First-principles data

compound, space group, case, experimental value, functional, computed band-gap energy [eV]
KNbO3, Pm-3m, -, -, HSE06, 2.86
chalcopyrite CdSnP2, I-42d, on the r2SCAN+rVV10 structure, "band gap = 1.17 eV (chalcopyrite, 298 K, direct)", evGW0, 1.23
C1b MnNiSb, -, -, "band gap = 0 eV (C1_b half-Heusler, metallic, no gap)", HSE06, 0.00
chromium(III) fluoride (CrF₃), "R-3c, #167", -, -, B3LYP, 5.16
strontium azide (Sr(N₃)₂), "Fddd, #70", -, -, HSE06+D3, 5.01
2H-tin disulfide, -, -, band gap = 2.31 eV, PBE0, 3.20
cubic sodium chlorate, -, -, -, HSEsol, 7.64
CsInCl₃, "I4/m, #87", structure relaxed with r2SCAN+rVV10, "optical gap = 2.9 eV (charge-ordered distorted double perovskite, 300 K, optical absorbance in diamond anvil cell)", B3LYP, 2.97
cubic iron germanide, -, -, "band gap = 0 eV (a metal, no gap)", vdW-DF2, 0.00
cesium triborate (CsB₃O₅), "P2₁2₁2₁, #19", -, optical gap = 7.42 eV (absorption edge), BLYP, 5.07
Ba₃GeS₅, "Pnma, #62", -, "band gap = 3.0 eV (orthorhombic, single crystal)", revPBE+D3, 2.11
ZrTe₃O₈, "Ia-3, #206", -, -, HSEsol, 5.15